First-principles data

With PBE, we obtain for WAl5(10-10) surface [P6322, hexagonal] (slab thickness = 4.2 Å) a work function of 4.5 eV. With PET-OMAD-S (machine-learned potential), we obtain for neutral Ga on the Al site (GaAl) in ordered TiGa0.5Al0.5 [Cmmm, orthorhombic] (32 atoms per supercell, pure elements as reference) a formation energy of -0.2 eV. Calculations on a neutral F interstitial (F_i) in orthorhombic CaH2 (calculated in a cell of 24 atoms) with r2SCAN (remark: doubtful) yield a net spin moment of the cell of 1 μB and a largest spin moment on one atom of 0.091 μB. With revPBE+D3(BJ), we obtain for AuCuInSn [P3m1, trigonal] (remark: doubtful: it includes the strain energy of another functional's geometry) an energy of mixing from AuCuSn2 and AuCuIn2 in the P-3m1 structure of -17.21 meV/atom. With PBEsol, we obtain for an isolated sheet of BiSbSeS2 a lattice constant a of 3.969 Å, a mean distance to the nearest neighbour of 2.747 Å, a height between the outermost atoms of 6.706 Å and a mean distance from S to its 3 nearest neighbours of 2.692 Å. Calculations on alpha-NaH2N [Fddd, orthorhombic] with HSE06@PBE yield a theoretical band gap of 3.3 eV. With PBE, we obtain for PdNiBi2 [P-3m1] a lattice constant a of 4.240 Å, a lattice constant c of 5.527 Å, a density of 11.25 g/cm³, a mean distance to the nearest neighbour of 2.761 Å and a shortest distance between two atoms of 2.760 Å. Calculations on a neutral Sb-site vacancy (VSb) in ordered Li3Sb0.5As0.5 [R-3m, rhombohedral] (calculated in a cell of 32 atoms) with r2SCAN (remark: doubtful) yield a net spin moment of the cell of 1 μB. With HSE06@PBE, we obtain for hexagonal GaN a theoretical widest gap near the Fermi level of 3.215 eV and a theoretical gap between filled and empty levels of 3.215 eV. Experimentally, it has a band gap of 3.5 eV (wurtzite). Calculations on neutral Mg on the Si site (MgSi) in chalcopyrite MgSiAs2 (calculated in a cell of 32 atoms) with SCAN (remark: doubtful) yield a net spin moment of the cell of 1.907 μB. With LDA, we obtain for L12 AgPd3 (remark: doubtful) an energy of mixing from Ag and Pd in the Fm-3m structure of -15.48 meV/atom. Calculations on zinc-blende CdTe [F-43m, cubic] with PBEsol+D3(BJ) yield a volume of 33 Å³ per atom. When CdTe (F-43m) is measured, the volume is 34.01 Å³/atom (diffraction).